Computed values

crystal & space group & case & lab value & functional & calculated energy gap [eV] \\
\hline
SrPbF6 & P312 & on the lattice of SrSnF6 & - & rev-vdW-DF2 & 3.56 \\
monoclinic hafnium selenide (HfSe$_3$) & P2$_1$/m, monoclinic & +1.5% [010] uniaxial strain, lateral dimensions fixed & unstrained HfSe3 (ZrSe3 type, P21/m): optical gap = 1.02 eV (diffuse reflectance spectroscopy) & OFR2 & 0.53 \\
tetragonal hafnium titanium nitride (HfTi$_3$N$_4$) & I4/mmm, tetragonal & - & - & HSE & 0.00 \\
tetragonal intermetallic NiCuZnAl & P4mm, tetragonal & - & - & HISS+SOC & 0.00 \\
NbHfC & P3m1 & - & - & optB88-vdW & 0.00 \\
orthorhombic molybdenum oxide (MoO$_3$) & Pnna, orthorhombic & - & MoO3 (α, orthorhombic): band gap = 3.0 eV (bulk, approximate value) & r2SCAN+SOC & 2.16 \\
monoclinic AlB$_3$P$_4$ & Cm, monoclinic & (010) biaxial strain, ε = +0.8% & - & EV93 & 0.71 \\
orthorhombic barium copper phosphide (BaCu$_2$P$_4$) & Fddd, orthorhombic & - & - & r2SCAN+rVV10 & 0.38 \\
orthorhombic intermetallic CrIr$_5$ & Cmmm, orthorhombic & - & - & HSEsol & 0.00 \\
RbFeO3 & R-3m & - & - & HSE & 0.00 \\
trigonal AlSCl & P3m1, trigonal & - & - & HSE06+D3 & 4.96 \\
orthorhombic intermetallic TaNb$_3$Ni$_2$ & Amm2, orthorhombic & (100) biaxial strain, ε = -1.6% & - & HISS & 0.00 \\
L12 Rh$_3$Zr & - & +3.6% (111) biaxial strain, out-of-plane dimension fixed & - & r²SCAN & 0.00 \\
monoclinic Zn$_5$CdSSe$_5$ & Cm, monoclinic & - & - & DD-r2SCANH & 2.82 \\
tetragonal tantalum tungsten germanide (TaWGe) & P4/nmm, tetragonal & - & - & vdW-DF2 & 0.00 \\
cubic barium zirconium titanium oxide (Ba$_2$ZrTiO$_6$) & Fm$\bar{3}$m, cubic & uniaxially strained by +0.75% along [111] & unstrained Ba2ZrTiO6 (alloy, Pm-3m): band gap = 3.3 eV (diffuse reflectance) & GLLB-SC & 4.65 \\